Computed values

Calculations on CrSBr (Pmmn, #59) (collinear AFM, moments changing sign from one (010) plane to the next) with PBEsol yield a net spin moment of 0.00 μB per atom. As measured, CrSBr (orthorhombic layered van der Waals, Pmmn) has a saturation moment per atom of 0.9167 μB (single crystal, in a saturating field, magnetization).

With PBE+U, we obtain for Sr₂MnS₃O₉ (P1̄, #2) a net spin moment of 0.33 μB per atom.

With PBEsol, we obtain for VTiO₄ (Cmmm, #65) (cell parameters taken from ZrTiO₄) a net spin moment of 0.17 μB per atom.

Calculations on TaNbCo₄ (P6̄m2, #187) ((0001) biaxial strain, ε = -2.4%) with PBE yield a net spin moment of 0.00 μB per atom.